DFT results

DFT (PBE) run on trigonal ZnMgO2(11-20) surface [P3m1], 4.9 Å thin film finished: IP = 5.63 eV
DFT (r2SCAN) run on YbSi [Cmcm], (001) surface, 9.6 Å film finished: surface energy σ = 0.97 J m-2
PBEsol+D3(BJ) run on In3AlO6 [R3] (remark: doubtful: it includes the strain energy of another functional's geometry) finished: E_form = -2.01 eV/atom
DFT (PBE) run on trigonal AlGa2As2Sb [P3m1] finished: bulk modulus B = 57 GPa
DFT (PBEsol) run on Pd, thin (10-10)-oriented layer, ~9 Å thick, outermost Pd replaced by Rh (remark: doubtful) finished: mean density of states in a window of roughly ±0.2 eV centred on EF = 2.032 states/eV per atom
DFT (PBE) run on Heusler CuAuZn2 [Fm-3m] finished: E_form = -0.15 eV/atom
PET-OMat-S (machine-learned potential) run on trigonal Al6Cu2NiCo [P3m1] finished: volume = 14.2 Å³ per atom
DFT (r2SCAN) run on AgAlTe2 [Pm], Ni substituting for Ag (site 2 of 4), 1 in 8 (remark: doubtful: it includes the strain energy of another functional's geometry) finished: ΔE_sub = -0.54 eV
DFT-LDA run on trigonal Ga8Se7S [P3m1], As atom occupying a Se lattice site (AsSe) (site 4 of 7), 14.3% As-doped (remark: doubtful) finished: total spin moment per cell = 0.073 μ_B, largest atomic spin magnetic moment = 0.031 μ_B
DFT (PBEsol) run on monoclinic InSc6N7 [C2/m], O atom occupying a N lattice site (ON) (site 2 of 4), on 1 of 14 sublattice sites finished: length of lattice vector a = 13.81 Å, lattice parameter b = 3.180 Å, unit-cell edge length c = 7.777 Å, ⟨dNN⟩ (dopant site, 6-fold coordination) = 2.298 Å, lattice volume change on a per-atom basis = -0.266 %
DFT (PBE) run on W2MoS5Te [Cm], sheet, 2 layers (remark: doubtful) finished: IP = 5.54 eV
DFT (PBEsol) run on orthorhombic GaNi2As [Pmc2_1] finished: E_form = -0.38 eV/atom
WC run on monoclinic Ti2SiGe [C2/m], neutral Ti on the Ge site (TiGe), biaxially strained by +2.4% in the (001) plane (ordered-cell indices), supercell of 36 atoms finished: mean density of states in a window of roughly ±0.4 eV centred on EF = 0.719 states/eV per atom
DFT (PBEsol) run on tetragonal AlScBi2O6 [I4/m] finished: E_form = -2.27 eV/atom
r2SCAN+rVV10 run on SnO [Pmn21] finished: volume = 18.9 Å³ per atom; vs experiment: SnO (P4/nmm): volume 18.13 Å³/atom (296 K, diffraction)
revPBE run on tetragonal FeLiAs(100) surface [P4/nmm], 5.7 Å thin film (remark: doubtful) finished: workfunction = 3.64 eV